Simulation summary

In experiments on SrTiO3 (Pm-3m), the volume is 11.91 Å³/atom (diffraction). At the PBEsol level, SrTiO3 [P4mm] shows a volume of 11.8 Å³/atom. At the PBEsol level, CoNi3Si8 [Pmmm, no. 47] (uniaxial strain ε = +3.6% along [001]) shows a volume of 13.0 Å³/atom. At the CHGNet 0.3.0 (machine-learned potential) level, CoNi3Si4 [Pm, no. 6] (-1.5% isotropic strain within the (010) plane) (remark: doubtful: it relaxed to a cell whose proportions differ from the given one's by over 8%) shows a volume of 11.9 Å³/atom. As measured, Zn (P63/mmc) at ambient pressure has a volume of 15.21 Å³/atom (diffraction). According to PET-OMAD-S (machine-learned potential), hcp Zn (under an applied pressure of 8 GPa) (remark: doubtful: it relaxed to a cell whose proportions differ from the given one's by over 8%) has a volume of 12.9 Å³/atom. At the PBEsol level, CoNa2NiO4 [P-3m1, no. 164] (-0.8% isotropic strain within the (0001) plane) shows a volume of 9.4 Å³/atom. At the MACE-MPA-0 (machine-learned potential) level, NaInCu2O4 [Amm2] shows a volume of 12.1 Å³/atom. According to PBE, ordered LuTa0.5Nb0.5O4 [C2, no. 5] has a volume of 12.0 Å³/atom. At the PBEsol level, MoAg [Cmmm] (+1.2% biaxial strain in the (010) plane) shows a volume of 15.8 Å³/atom. According to PBEsol, Mo4N4Ta3W [P4mm, no. 99] has a volume of 12.1 Å³/atom. When Tl (P63/mmc) is measured, the volume is 28.57 Å³/atom (297 K, diffraction). At the RPBE level, hcp Tl shows a volume of 33.8 Å³/atom. At the PBEsol level, CdMnTe2 [R3m, no. 160] (FM ordering) shows a volume of 32.3 Å³/atom. Experiment gives unstrained CLi (Immm) a volume of 11.99 Å³/atom (diffraction). At the MACE-MPA-0 (machine-learned potential) level, CLi [Immm, no. 71] (+3% isotropic strain within the (001) plane) shows a volume of 12.1 Å³/atom. At the LDA level, IrCu6Al [R-3m] (-1% biaxial strain in the (0001) plane) shows a volume of 11.6 Å³/atom. According to PBEsol, Ag2In2Sn [Cm, no. 8] has a volume of 21.5 Å³/atom. According to optB86b-vdW, HfPtS4 [P2/m, no. 10] has a volume of 20.3 Å³/atom. According to MACE-MPA-0 (machine-learned potential), GaInO8Sc2Si [Cm, no. 8] has a volume of 11.7 Å³/atom. When O3PbZr (Pbam) is measured, the volume is 14.27 Å³/atom (100 K, diffraction). At the r2SCAN level, O3PbZr [I4/m, no. 87] shows a volume of 17.3 Å³/atom. According to PET-OMat-S (machine-learned potential), Pb2ZrTiO6 [P4/mmm] (at 5 GPa) has a volume of 13.2 Å³/atom. According to r2SCAN, ordered In1.5Ga0.5O3 [R3, no. 146] has a volume of 12.0 Å³/atom. According to PET-OMat-S (machine-learned potential), CoCuNiTi [P4mm, no. 99] has a volume of 12.3 Å³/atom. As measured, MnH2O2 (P-3m1) has a volume of 8.20 Å³/atom (300 K, diffraction). According to r2SCAN+rVV10, pyrochroite MnH2O2 [P-3m1] (remark: not the ground state) has a volume of 8.6 Å³/atom. At the PET-OMat-S (machine-learned potential) level, ordered TaAs0.5P0.5 [Imm2, no. 44] (-3% isotropic strain within the (001) plane) shows a volume of 16.3 Å³/atom. At the PBE level, Ni3Sn2Zn3 [Pmm2, no. 25] (uniaxial strain ε = -2% along [001]) shows a volume of 15.1 Å³/atom. Measurements on RuTi (Pm-3m) find a volume of 14.42 Å³/atom (diffraction). At the PBEsol level, B2 RuTi [Pm-3m, no. 221] shows a volume of 14.2 Å³/atom.